Calculated properties

Crystal, Space group, System, experiment, Functional, Remark, Result
Au3In2Bi, Cmcm, -, -, LDA, -, density of states N(E) averaged over approximately E_F ± 0.4 eV 0.374 states/eV per atom
BaPd2Al, "R-3m, No. 166", "substitutional Pb impurity at the Al site, substituted fraction x = 1/8", -, r2SCAN+rVV10, -, density of states N(E) averaged over approximately E_F ± 0.4 eV 0.462 states/eV per atom
Sc2InN, "Cmcm, No. 63", -, -, r2SCAN, -, length of lattice vector a 3.271 angstrom; unit cell dimension b 18.23 angstrom; unit-cell edge length c 4.521 angstrom; crystal density 5.389 g/cm3; mean nearest-neighbour (NN) spacing 2.374 angstrom; minimum interatomic distance 2.223 angstrom
Al6P5Sb(100) surface, "C2, No. 5", 17.7 Å thick film, -, r2SCAN, -, E_vac − E_CBM 4.4 eV
Ag3Cu3P2S8, "P1, No. 1", -, "Ag1.5Cu1.5PS4 (alloy, Pmn21): band gap = 2.37 eV (diffuse reflectance)", PBE0, -, calculated widest gap in the density of states around E_F 3.104 eV; calculated gap between the highest occupied and lowest unoccupied levels 3.104 eV
MgCd2Zn2S5, Cm, "(010) surface, 5.9 Å film", -, PBEsol, -, γ_surf 0.5 J/m^2
SnGe4Si, P1, "In substituting for Sn (next to 2 Ge and 2 Si), 1 in 4", -, r2SCAN, -, energy of substitution 0.4 eV
CoPtNi2(100) surface, "I-4m2, No. 119", 3.6 Å thick film, -, r2SCAN, doubtful, density of states N(E) averaged over approximately E_F ± 0.2 eV 1.052 states/eV per atom
Ca2Pd6Sb, "C2/m, No. 12", "substitutional Co impurity at the Pd site (10-fold site), substituted fraction x = 1/24", -, r2SCAN, -, density of states N(E) averaged over approximately E_F ± 0.4 eV 0.467 states/eV per atom; spin polarisation of the electronic states near the Fermi level -1.76 %; net μ_spin per cell 1.992 μB; largest on-site spin moment 2.015 μB
Cu2GeSe3, "Cm, No. 8", -, "Cu2GeSe3 (Cc): volume = 21.48 Å³/atom (293 K, diffraction)", SevenNet-0 (machine-learned potential), -, atomic volume 22 A^3/atom
AgCuCdSiSe4, I-4, -, -, HSE06, -, calculated widest gap in the density of states around E_F 1.408 eV; calculated gap between the highest occupied and lowest unoccupied levels 1.408 eV
Ti2CoZn, P4/mmm, -, -, r2SCAN+rVV10, -, density of states N(E) averaged over approximately E_F ± 0.4 eV 0.985 states/eV per atom